DFT results

## Bi₃InSe₆ (R3m, #160)
HSE06+D3 results
computed band gap: 0.77 eV
experimental value: Bi1.5In0.5Se3 (alloy, R-3m): band gap = 0.6 eV (film, optical)

## Ca₃Fe₃SbSi₂O₁₄ (P321, #150)
r2SCAN+U+rVV10 results
computed band gap: 3.02 eV

## wurtzstannite Cu₂MnGeS₄
HSE06 hybrid DFT results
computed band gap: 2.06 eV
experimental value: band gap = 1.9 eV

## Nb13Pd3 (Amm2)
r2SCAN meta-GGA results
computed band gap: 0.00 eV

## Ba₃BiRuIrO₉ (Cc, #9)
HSE06 hybrid DFT results
computed band gap: 1.51 eV

## Ge2Te3 (R-3)
HSE06 hybrid DFT results
computed band gap: 0.79 eV

## Ca₅Al₂Sb₆ (Pbam, #55), start: r²SCAN
GW (G0W0 from r2SCAN) results
computed band gap: 0.83 eV
experimental value: band gap = 0.5 eV

## La₂IrCu₃ (R3̄m, #166)
r2SCAN meta-GGA results
computed band gap: 0.00 eV

## Tl₈S₃Cl₂ (C2/m, #12)
HSE06 with spin-orbit coupling results
computed band gap: 1.04 eV

## KNbWO₆ (Ima2, #46)
HSE06 hybrid DFT results
computed band gap: 4.67 eV

## CdAl₄As₄S (Imm2, #44)
r2SCAN meta-GGA results
computed band gap: 2.06 eV

## TbCu2In (Fm-3m)
GGA-PBEsol results
remark: 4f levels left out
computed band gap: 0.00 eV

## BaTm₂O₄ (Cmcm, #63)
DD-r2SCANH results
remark: 4f levels left out
computed band gap: 5.52 eV

## Zr₂Co₃Ge₄ (Cmce, #64)
r2SCAN meta-GGA results
computed band gap: 0.00 eV

## Cu₂ZnSiSeS₃ (Cm, #8)
HSE06 hybrid DFT results
computed band gap: 2.28 eV

## Rb₂SnO₂ (P2₁2₁2₁, #19)
HSEsol results
computed band gap: 2.97 eV

## CaCd₂Se₃ (Cc, #9)
DD-RSH-CAM with spin-orbit coupling results
computed band gap: 2.94 eV

## MnCrF₅ (C2/c, #15)
r2SCAN+U results
computed band gap: 3.17 eV

## Rb2AlH2F3 (Cmmm)
G0W0 with spin-orbit coupling results
computed band gap: 8.06 eV

## MgZrRh (P4/nmm)
r2SCAN meta-GGA results
computed band gap: 0.00 eV

## AcMg₉Ag₂ (I4₁/amd, #141)
r2SCAN meta-GGA results
computed band gap: 0.00 eV

## Y2Ir2O7 (Fd-3m)
r2SCAN meta-GGA results
computed band gap: 0.00 eV
experimental value: band gap = 0.4 eV (optical conductivity at low temperature)

## HgAs₂O₆ (P3̄1m, #162)
r2SCAN meta-GGA results
computed band gap: 1.50 eV

## Na₅InS₄ (P2₁/m, #11)
r2SCAN+rVV10 results
computed band gap: 2.54 eV